Simulation summary

compound; space group; theory; mean atomic volume [A^3/atom]; expt.
Al1 O4 Re1; P2/c, #13; DFT (r2SCAN); 10; -
Ag3GeO4; P-43n; DFT (r2SCAN); 14; -
N8 Na2 Ta1 W5; P3m1, #156; DFT (r2SCAN); 11; -
molybdenum disulfide; C2/m, #12; r²SCAN+D4; 18; MoS2 (R3m): volume 17.61 Å³/atom (diffraction)